crystal, space group, functional, average volume per atom [Å³ per atom], lab value
Si2CGe, "P3m1, #156", GGA-PBEsol, 15.0, -
orthorhombic Bi2Se3, "Pnma, #62", r²SCAN+D3(BJ), 28.4, volume 28.11 Å³/atom (diffraction)